DFT results

compound & symmetry & case & method & volume per atom [Å^3/atom] & experimental value \\
\hline
Hf6ZrTaN8 & #42 & - & MACE-MPA-0 (machine-learned potential) & 11.6 & - \\
wurtzite magnesium telluride & #186 & input structure: wurtzite (B4) & DFT (PBEsol) & 33.4 & volume = 32.42 Å³/atom (diffraction) \\
SnPbZrTiO6 & #44 & - & DFT (PBEsol) & 13.4 & - \\
ScInO3 & #161 & - & DFT (PBEsol) & 12.1 & - \\